{"formula": "trigonal Te", "sg": "#152", "xc": "PBE+D3(BJ)", "single-crystal elastic constant C44 [GPa]": 47.61, "ν_VRH": 0.231, "speed of sound (longitudinal, polycrystalline) [km s⁻¹]": 3.223, "polycrystalline transverse sound velocity [km s⁻¹]": 1.906, "Debye temperature ΘD from the average sound velocity [K]": 197.9, "lab value": "C44 32.7 GPa (trigonal, single crystal, 298 K), Poisson's ratio 0.33 (hexagonal), longitudinal speed of sound 2610 m/s, or 2.61 km/s, transverse speed of sound 1.41 km/s (polycrystal, 98% dense, ultrasonic pulse-echo), Debye temperature 153 K (low-temperature value)"}
{"formula": "Fe2CoNi", "sg": "#225", "case": "at p = 6 GPa", "xc": "DFT (LDA)", "net magnetization [Bohr magnetons per atom]": 1.8}
{"formula": "BaSrZr2O6", "sg": "#63", "xc": "MS2", "calculated band gap [eV]": 3.7}
{"formula": "Mg3Cd3Zn2O8", "sg": "#25", "case": "+3% biaxial (001) strain at constant perpendicular cell length", "xc": "DFT-PBE", "hole conductivity effective mass (directional harmonic mean) [m₀]": 4.641, "E_strained − E_unstrained [meV atom⁻¹]": 17.74, "average in-plane stress (tensile positive) [GPa]": 7.998}
{"formula": "PbZnS2", "sg": "P3m1", "case": "on the lattice of HgZnS2", "xc": "DFT-PBE", "average nearest-neighbor distance [angstrom]": 2.387, "mean distance between the lead site and the 4 closest atoms [angstrom]": 2.700}
{"formula": "rhombohedral BaTiO3", "sg": "R3m", "case": "+1% uniaxial strain along [0001]", "xc": "DFT-PBE", "cell volume per atom [A^3/atom]": 14, "lab value": "unstrained BaTiO3 (R3m): volume 12.83 Å³/atom (diffraction)"}
{"formula": "Zn2GaAl3O8", "sg": "#8", "xc": "revPBE", "remark": "doubtful", "hole conductivity effective mass (directional harmonic mean) [m₀]": 2.045}
{"formula": "VNiSi", "sg": "#216", "xc": "SevenNet-l3i5 (machine-learned potential)", "lowest q = 0 optical phonon frequency ν_opt (minus sign if imaginary) [cm⁻¹]": 282.9}
{"formula": "NbN", "sg": "I41md", "xc": "SevenNet-l3i5 (machine-learned potential)", "cell volume per atom [A^3/atom]": 11, "lab value": "NbN (Fm-3m): volume 10.52 Å³/atom (diffraction)"}
{"formula": "Ru3Co5", "sg": "#25", "case": "under biaxial strain of -3% in the (010) plane", "xc": "DFT-PBE", "electronic density of states near the Fermi level (within about 0.2 eV) [states/eV per atom]": 1.421}
{"formula": "Zr5C3Si2", "sg": "#166", "case": "at p = 3 GPa", "xc": "DFT (LDA)", "length of lattice vector a [angstrom]": 3.262, "c [angstrom]": 47.90, "ρ [g/cm^3]": 6.189, "average nearest-neighbor distance [angstrom]": 2.367, "shortest bond length from C to its first coordination sphere [angstrom]": 2.236, "longest C–neighbour distance in the first coordination sphere [angstrom]": 2.332}
{"formula": "CaPbTi2O5S", "sg": "Amm2", "case": "at 2.5 GPa", "xc": "DFT-PBE", "cell volume per atom [A^3/atom]": 15}
{"formula": "TaVO5", "sg": "#11", "xc": "DFT-PBEsol", "cell volume per atom [A^3/atom]": 13, "lab value": "TaVO5 (Pnma): volume 16.19 Å³/atom (diffraction)"}
{"formula": "HfTi3Si3Ge", "sg": "#6", "case": "under biaxial strain of -0.8% in the (010) plane", "xc": "DFT-PBEsol", "length of lattice vector a [angstrom]": 5.027, "b [angstrom]": 3.707, "c [angstrom]": 6.559, "ρ [g/cm^3]": 6.509, "average nearest-neighbor distance [angstrom]": 2.514, "shortest bond length from Hf to its first coordination sphere [angstrom]": 2.590}
{"formula": "Cd2ZnSe3", "sg": "#119", "case": "under biaxial strain of -3% in the (001) plane", "xc": "MACE-MPA-0+D3(BJ) (machine-learned potential)", "E_strained − E_unstrained [meV atom⁻¹]": 6.124, "average in-plane stress (tensile positive) [GPa]": -1.296}
{"formula": "BN", "case": "2D slab", "xc": "PBE0@PBE", "electron affinity [eV]": 0.7}
{"formula": "YInAlN3", "sg": "P-3m1", "case": "P-3m1 order with 0% unlike pairs", "xc": "DFT-r2SCAN", "calculated band gap [eV]": 1.3}
{"formula": "Sn2VSe3Te3", "sg": "#156", "xc": "PBE+D3(BJ)", "cell volume per atom [A^3/atom]": 26}
{"formula": "Ba2ZrPbO6", "sg": "P4/mmm", "xc": "SevenNet-0 (machine-learned potential)", "single-crystal elastic constant C44 [GPa]": 62.69}
{"formula": "Zn4SeTe3", "sg": "#160", "case": "uniaxially strained by -0.75% along [0001]", "xc": "PBEsol+D3", "calculated lowest direct bandgap [eV]": 0.744}
{"formula": "TiMoC", "sg": "#156", "xc": "MS2", "remark": "doubtful: it includes the strain energy of another functional's geometry", "formation energy per atom [eV per atom]": -0.4}
{"formula": "PtPd2NiSi4", "sg": "#6", "case": "under biaxial strain of -1% in the (001) plane", "xc": "DFT (LDA)", "cell volume per atom [A^3/atom]": 14}
{"formula": "TiSe2", "case": "2D slab, lattice fixed to that of GeSe2", "xc": "PBE+SOC", "electronic density of states near the Fermi level (within about 0.2 eV) [states/eV per atom]": 0.232}
{"formula": "YGaAl2N4", "sg": "#8", "xc": "MACE-MPA-0 (machine-learned potential)", "lowest q = 0 optical phonon frequency ν_opt (minus sign if imaginary) [cm⁻¹]": 103.8}